DFT results

r2SCAN run on CaTeO4 in P2/c finished: volume = 13 Å3/atom; vs experiment: CaTeO4 (Pna21): volume 16.87 Å³/atom (293 K, diffraction)
r2SCAN run on Na5SbO5 in C2/m finished: volume = 13 Å3/atom
r2SCAN run on Bi6MoO12 in R-3, no spin finished: volume = 15 Å3/atom
LDA run on Ti4AlC3 in P63/mmc finished: volume = 12 Å3/atom
r2SCAN run on Zn6Ti36CN23 in Cm, no spin finished: volume = 11 Å3/atom
HSE06+D3 run on In7Sb25S48 in Cm, no spin finished: volume = 24 Å3/atom
r2SCANh run on MgGa14N16Po in I4/mmm, no spin finished: volume = 10 Å3/atom
r2SCAN+U run on MgMn2O(PO4)2 in Pnma finished: volume = 11 Å3/atom
HSEsol run on InGa15Te8Se32 in I-4 finished: volume = 26 Å3/atom
r2SCAN run on Fe7Ti5O18 in P1 finished: volume = 10 Å3/atom
r2SCAN run on Ce5Zr3O16 in C222 finished: volume = 13 Å3/atom
r2SCAN+rVV10 run on ZrGa2 in Cmmm finished: volume = 18 Å3/atom; vs experiment: volume 17.69 Å³/atom (diffraction)
r2SCANh run on Y7ScV8O32 in I-4 finished: volume = 12 Å3/atom
r2SCANh run on Mg16PoSe8S7 in I-42m, no spin finished: volume = 25 Å3/atom
r2SCAN run on KSrNb2O6 in Fm-3m finished: volume = 13 Å3/atom
r2SCAN run on YCoAsO in P4/nmm finished: volume = 15 Å3/atom
r2SCAN run on CrTa11N12 in C2 finished: volume = 11 Å3/atom
r2SCAN run on α-bismuth(III) oxide in P21/c finished: volume = 17 Å3/atom; vs experiment: volume 16.47 Å³/atom (diffraction)
PBEsol run on enargite Cu3AsS4 finished: volume = 18 Å3/atom; vs experiment: volume 18.46 Å³/atom (diffraction)
r2SCAN run on Ho2Tl3 in P4/m finished: volume = 26 Å3/atom
r2SCAN run on ZnTiTa2O8 in P2 finished: volume = 11 Å3/atom
r2SCAN run on Mg3Pd3Au2 in Pbam finished: volume = 16 Å3/atom
r2SCAN+U run on Sr16IrV7O32 in P4/mmm finished: volume = 13 Å3/atom
r2SCAN run on Mn2Te3O8 in C2/c finished: volume = 16 Å3/atom; vs experiment: volume 15.67 Å³/atom (diffraction)